Q: What does PBEsol give for P₂FeGaO₆ in R3m, no. 160?
A: The V/N is 13 A^3/atom.

Q: What does r²SCAN+D3(BJ) give for ordered GaSe₀.₂₅S₀.₇₅ in P3m1, no. 156 (+0.5% biaxial strain in the (0001) plane)?
A: The V/N is 22 A^3/atom.

Q: What does LDA give for rhombohedral lanthanum aluminium oxide in R-3c, no. 167 (at 2 GPa)?
A: The V/N is 10 A^3/atom.
As measured, LaAlO3 (R-3c) at ambient pressure has a volume of 10.85 Å³/atom (diffraction).

Task: estimate the PBEsol result for BiPbO₃ in Pm-3m, no. 221.
Answer: V/N 16 A^3/atom

Q: What does PET-MAD-S 1.6 (machine-learned potential) give for ordered In₀.₂₅Ga₀.₂₅Al₀.₅Sb in P3m1, no. 156 (-2% biaxial strain in the (0001) plane)?
A: The V/N is 30 A^3/atom.

Q: What does PBE give for AgCaAs in P6₃/mmc, no. 194?
A: The V/N is 23 A^3/atom.
Experimentally, AgCaAs (P-62m) has a volume of 21.32 Å³/atom (diffraction).

Task: estimate the PBEsol result for ordered Cd₀.₅Zn₀.₅S in P-6m2, no. 187.
Answer: V/N 22 A^3/atom

Task: estimate the LAK result for Hf4CoIr3Sb4 in P-43m.
Answer: V/N 21 A^3/atom

Task: estimate the PBEsol result for elemental tin in P6₃/mmc, no. 194.
Answer: V/N 35 A^3/atom
Experiment gives Sn (I41/amd) a volume of 27.06 Å³/atom (298 K, diffraction).

Q: What does PET-OMAD-S+D3(BJ) (machine-learned potential) give for ordered W₀.₂₅Mo₀.₇₅SSe in Pm, no. 6?
A: The V/N is 18 A^3/atom.

Task: estimate the PBEsol result for FeHfSr₂O₆ in Fm-3m, no. 225.
Answer: V/N 12 A^3/atom

Q: What does PET-OMat-S (machine-learned potential) give for VTaN₂ in P4/mmm, no. 123 (at 2.5 GPa)?
A: The V/N is 10 A^3/atom.